{"compound": "Pb2TeSe5", "space_group": "C2/c, monoclinic", "method": "MACE-MPA-0 (machine-learned potential)", "formation energy from the elements [eV atom⁻¹]": -0.2}
{"compound": "Sc3In2N5", "space_group": "I4/mmm, tetragonal", "system": "-2% biaxial strain parallel to (001)", "method": "PBEsol", "remark": "without LO-TO splitting", "highest phonon wavenumber at q = 0 (without LO–TO splitting) [cm-1]": 602}
{"compound": "rock-salt LaAs", "space_group": "Fm-3m", "system": "+4.5% biaxial strain in the (001) plane, other dimensions held", "method": "PBE", "avg. NN distance r_NN [Å]": 3.098, "shortest center-to-vertex distance in the As coordination polyhedron [Å]": 3.098, "maximum distance from As to its first-shell neighbors [Å]": 3.237}
{"compound": "ScGe2NbO6", "space_group": "Amm2, orthorhombic", "method": "PBE", "mass per unit volume [g/cm³]": 4.486, "avg. NN distance r_NN [Å]": 1.928, "a [Å]": 7.926, "b [Å]": 5.883, "lattice constant c [Å]": 6.020, "mean bond length between the Ge site and its 3 nearest neighbours [Å]": 2.049}
{"compound": "CoNi3O4", "space_group": "P2/m, monoclinic", "system": "+1.5% axial strain along [100] at fixed cross-section", "method": "PBEsol", "avg. NN distance r_NN [Å]": 2.065, "shortest center-to-vertex distance in the O coordination polyhedron [Å]": 2.064, "maximum distance from O to its first-shell neighbors [Å]": 2.108}
{"compound": "In2AlAs3", "space_group": "P3m1", "system": "-3% uniaxial strain along [1-100], other dimensions held", "method": "PBEsol", "remark": "doubtful: the gap is so narrow that the bands may be inverted", "orientationally averaged effective hole mass (harmonic average) [m0]": 0.056}
{"compound": "Pb2F2ClBr", "space_group": "P4mm, tetragonal", "method": "PET-MAD-S 1.6 (machine-learned potential)", "shear modulus (VRH average) [GPa]": 18.64, "polycrystalline Young's modulus (Hill) [GPa]": 49.11, "C11 [GPa]": 79.94, "C12 [GPa]": 38.60, "C13 [GPa]": 34.93, "C33 [GPa]": 46.06}
{"compound": "WMoS4", "space_group": "P-6m2, hexagonal", "system": "+4.5% biaxial strain parallel to (0001)", "method": "HSE06", "calculated band gap E_g [eV]": 0.6, "observed": "unstrained WMoS4 (alloy, P63/mmc): band gap = 1.4 eV (photoluminescence at ambient conditions)"}
{"compound": "Zr3CN2", "space_group": "C2/m", "method": "r2SCAN", "density of electronic states g(E) within roughly 0.4 eV on either side of the Fermi level [states/eV per atom]": 0.285}
{"compound": "WRh", "space_group": "P-6m2", "method": "LDA", "volume per atom [Å3/atom]": 14}
{"compound": "Na3Mn6O13", "space_group": "C2/m, monoclinic", "method": "PBE+U", "a [Å]": 14.54, "b [Å]": 3.849, "lattice constant c [Å]": 9.089, "conventional-cell β [°]": 100.0}
{"compound": "Ge5SiN8", "space_group": "F-43m", "method": "PET-MAD-S 1.6+D3(BJ) (machine-learned potential)", "remark": "without LO-TO splitting", "highest phonon wavenumber at q = 0 (without LO–TO splitting) [cm-1]": 894}